Q: What does r²SCAN give for La<sub>2</sub>Te<sub>3</sub> (R-3c, rhombohedral)?
A: The formation energy from the elements is -1.80 eV/atom.
Experimentally, La2Te3 (I-43d) has a formation enthalpy of -724 kJ/mol, or -1.5 eV/atom (298 K).

Q: What does r²SCAN give for YRhTe (F-43m, cubic)?
A: The electron effective mass is 0.14 mₑ.

Task: estimate the SG4 result for ordered HgSe<sub>0.5</sub>Te<sub>0.5</sub> (P3m1, trigonal) (in the unit cell of Cd<sub>2</sub>SeTe) (remark: without LO-TO splitting).
Answer: highest phonon wavenumber at q = 0 (without LO–TO splitting) 172 cm-1

Task: estimate the HSE result for CsRbP<sub>2</sub>F<sub>8</sub> (C2, monoclinic).
Answer: calculated direct band gap 6.058 eV

Task: estimate the DSH result for AgAlO<sub>2</sub> (P6<sub>3</sub>/mmc, hexagonal).
Answer: calculated electronic band gap 3.34 eV
Measurements on AgAlO2 (Pna21) find a band gap of 2.83 eV.

Task: estimate the HSE result for In<sub>3</sub>Al<sub>2</sub>As<sub>4</sub>Sb (R3m, rhombohedral).
Answer: formation energy from the elements -0.38 eV/atom

Q: What does rVV10 give for SbAsSe3 (C2/m) (remark: doubtful: the gap is so narrow that the bands may be inverted)?
A: The hole effective mass (harmonic mean over directions) is 0.207 mₑ.

Q: What does PBE0 give for Rb<sub>2</sub>Zn<sub>2</sub>AsSb (P-6m2, hexagonal) (in the unit cell of K<sub>2</sub>Zn<sub>2</sub>AsSb)?
A: The calculated direct band gap is 1.153 eV.

Task: estimate the r²SCAN result for ZrTi<sub>2</sub>Al<sub>4</sub> (I4/mmm, tetragonal).
Answer: phonon-limited in-plane resistivity ρ<sub>ab</sub> at room temperature 40.64 micro-ohm cm, 300 K lattice-scattering resistivity along c 19.77 micro-ohm cm, λ<sub>e</sub>-ph 0.386 and mean free path l<sub>e</sub> of conduction electrons at room temperature 4.742 nm

Task: estimate the GGA-PBEsol result for BaSrCa<sub>2</sub>Au<sub>4</sub>Zn<sub>4</sub> (C2/m, monoclinic).
Answer: average DOS within approximately ±0.4 eV of the Fermi level 0.567 states/eV per atom, highest zone-center phonon frequency of the computed cell 199.6 cm-1 and BaCaAu<sub>2</sub>Zn<sub>2</sub>–SrCaAu<sub>2</sub>Zn<sub>2</sub> mixing energy (P-3m1 endmembers as reference) 2.655 meV per atom

Q: What does HSE give for CsAg<sub>2</sub>YCl<sub>6</sub> (R-3, rhombohedral)?
A: The B<sub>0</sub> is 14 GPa.

Q: What does GGA-PBEsol give for Y2TeH4 (R-3m) (on the lattice of La2TeH4) (remark: without LO-TO splitting)?
A: The highest phonon wavenumber at q = 0 (without LO–TO splitting) is 928 cm-1.

Q: What does PBEsol+DMFT give for NbO (Pm-3m, cubic) (pressure: 5 GPa)?
A: The largest long-lived d-shell local moment in the paramagnetic state is 0.087 μB, the instantaneous d-shell moment (maximum over sites) is 1.580 μB and the quasiparticle mass enhancement is 1.121.

Task: estimate the optB88-vdW result for Pd<sub>2</sub>Au<sub>2</sub>Sn (I4/mmm, tetragonal).
Answer: average volume per atom 17.6 Å^3/atom

Q: What does MS-PBEl give for Fe<sub>4</sub>Sn<sub>3</sub> (I4/mmm, tetragonal)?
A: The magnetic moment is 1.47 μB per atom.

Task: estimate the optB88-vdW result for KAlSe<sub>2</sub> (I4/mcm, tetragonal) (remark: doubtful).
Answer: hole effective mass (harmonic mean over directions) 0.789 mₑ

Task: estimate the TM result for AsGa2Al2N5 (R3m).
Answer: average volume per atom 11.7 Å^3/atom

Task: estimate the DD-PBE0 result for LiPF6 (Fm-3m).
Answer: calculated direct band gap 15.33 eV

Task: estimate the PET-OMat-S (machine-learned potential) result for rock-salt ScP (Fm-3m) (remark: without LO-TO splitting).
Answer: highest phonon wavenumber at q = 0 (without LO–TO splitting) 272 cm-1

Q: What does GGA-PBEsol give for Sc2RuIr (P4/mmm)?
A: The B<sub>0</sub> is 171 GPa.

Task: estimate the r2SCAN+D3(BJ) result for InCl<sub>2</sub>Br (C2/m, monoclinic) (+4.5% shear, axes [010] and [001]).
Answer: strain energy E<sub>s</sub> 1.400 meV per atom and stress in shear 0.353 GPa

Q: What does r²SCAN give for Ga<sub>5</sub>Al<sub>2</sub>As<sub>4</sub>Sb<sub>3</sub> (R3m, rhombohedral) (-1% (10-10) biaxial strain)?
A: The lowest Γ-point phonon frequency excluding acoustic modes (imaginary reported as negative) is 31.64 cm-1.

Q: What does MEAM (force field) give for L12 FePt<sub>3</sub> (Pm-3m, cubic) (uniaxial [110] strain of -1.5%) (remark: not the ground state)?
A: The lowest Γ-point phonon frequency excluding acoustic modes (imaginary reported as negative) is 121.4 cm-1.

Q: What does GGA-PBEsol give for TaZn2Si (P4/mmm)?
A: The C13 is 125.2 GPa, the C33 is 162.7 GPa, the C44 is 74.53 GPa, the direction-averaged Drude plasma frequency is 6.311 eV, the in-plane Drude plasma frequency is 6.743 eV and the c-axis unscreened plasma energy is 5.342 eV.